Calculated properties

r²SCAN run on Hf₃CN₂ [Immm, orthorhombic], niobium dissolved at low concentration finished: solution energy of Nb = -0.80 eV, Nb dissolution enthalpy under solute-saturated conditions = 0.18 eV, volume change per Nb solute atom = -1.5 Å^3
r²SCAN run on BaAl₂Te₂Se₂ [Cccm, orthorhombic], (011)-oriented surface finished: surface energy γ = 0.20 J m⁻²
r2SCAN+rVV10 run on HgIn2Te [R-3m] finished: volume per atom = 28.3 A^3/atom
r²SCAN run on Hf2AlN MAX phase [P63/mmc], interstitial S finished: binding energy of a single interstitial S atom = -0.16 eV, lattice volume expansion due to a single sulfur interstitial = 14.3 Å^3, M_tot(host cell + one S atom) − M_tot(host cell) = 0.00 Bohr magnetons
r²SCAN run on Mg₂AsN₃ [Cmc2₁, orthorhombic], (010)-oriented surface finished: surface energy γ = 1.51 J m⁻²
r²SCAN run on TbZnGe [P6₃/mmc, hexagonal] finished: volume per atom = 20.2 A^3/atom
r²SCAN run on CaH2P2O7 [C2/c] finished: ΔH_f = -2.33 eV/atom
r2SCAN+D4 run on ZrS5 [Cmcm] finished: ΔH_f = -0.78 eV/atom
r²SCAN run on Ba₂In [Pnma, orthorhombic] (remark: the magnetic order is undecided) finished: highest magnetic moment on any atom = 0.14 Bohr magnetons, J_s = 0.04 T, abs((N_↑ − N_↓)/(N_↑ + N_↓)) at E_F = 17 %
HSE run on Na₄BaTi₂Si₁₀B₂O₃₀ [P-1, triclinic] finished: calculated minimum direct band gap = 5.39 eV
r²SCAN run on Ba₂GeAs₂ [P2₁/c, monoclinic] finished: shear modulus G = 23 GPa, tensile modulus = 57 GPa
r²SCAN run on Pt₃Cu [Cmmm, orthorhombic], point defect Nᵢ finished: binding energy of a single interstitial N atom = -2.63 eV, lattice volume expansion due to a single nitrogen interstitial = 9.4 Å^3, M_tot(host cell + one N atom) − M_tot(host cell) = 0.00 Bohr magnetons
r²SCAN run on CuGeAsTe [R3m] finished: theoretical density = 5.73 g/cm³, energy above the convex hull of competing phases = 49 meV/atom, cohesive energy = 3.28 eV/atom, density of states at the Fermi energy = 0.25 per eV per atom
HSE06+D3 run on chalcopyrite CuAlSe2 [I-42d] finished: calculated minimum direct band gap = 2.48 eV, theoretical density = 4.92 g/cm³, energy above the convex hull of competing phases = -49 meV/atom [experiment: band gap = 2.61 eV (diffuse reflectance), density = 4.7 g/cm³ (chalcopyrite)]
r2SCAN+rVV10 run on Bi₂(SO₄)₃ (dibismuth trisulfate) [C2/c, monoclinic] finished: shear modulus G = 30 GPa, tensile modulus = 76 GPa
HSE run on MgSeO₄ (magnesium selenate) [Cmcm, orthorhombic] finished: calculated energy gap = 5.31 eV